Computed values

## gallium(III) selenide (Ga2Se3) (I41md, tetragonal), -1.2% (001) biaxial strain
GGA-PBEsol results
average volume per atom: 27.0 Å³ per atom
measured: unstrained Ga2Se3 (Cc): volume 24.56 Å³/atom (diffraction)

## Te4Bi3AsSe2 (Cm, monoclinic)
rVV10 results
average volume per atom: 32.6 Å³ per atom

## titanium telluride Ti2Te (P63/mmc, hexagonal)
DFT-LDA results
average volume per atom: 19.0 Å³ per atom

## ordered WS0.5Te0.5Se (Cm, monoclinic)
vdW-DF2 results
harmonic mean of the directional hole effective masses: 0.993 m_0
mixing enthalpy with respect to P3m1 W2STe3 and P3m1 W2SSe3: 6.383 meV/atom

## Ca4SbCl5 (Immm, orthorhombic)
r2SCAN meta-GGA results
harmonic mean of the directional hole effective masses: 0.566 m_0

## lanthanum aluminum germanide La3Al4Ge2 (P-62m, hexagonal)
DFT-LDA results
electronic DOS in a window of about ±0.2 eV centered on the Fermi energy: 0.384 states/eV per atom

## V-Mn-Ga compound VMnGa (I4mm, tetragonal), uniaxial [001] strain of +1.5%
MN15-L results
electronic DOS in a window of about ±0.2 eV centered on the Fermi energy: 0.932 states/eV per atom
average band velocity magnitude at EF: 2.468 10⁵ m/s

## BaPdAs2 (Cmcm)
r2SCAN meta-GGA results
E_f: -0.93 eV/atom

## Ta-Ag-Zn compound TaAgZn2 (P4mm, tetragonal)
GGA-PBEsol results
remark: without LO-TO splitting
ω_max(Γ): 208 cm-1

## vanadium disulfide (VS2) (R3m, rhombohedral), uniaxial [1-100] strain of -3.6%
r2SCAN+D3(BJ) results
mean strain normal to the load axis: 0.846 %

## hafnium indium nitride HfIn2N2 (Pm, monoclinic)
r2SCAN+D3(BJ) results
average volume per atom: 15.7 Å³ per atom

## ordered In0.5Al0.5P (P-4m2, tetragonal), -1.5% (100) biaxial strain
r2SCAN meta-GGA results
average volume per atom: 22.6 Å³ per atom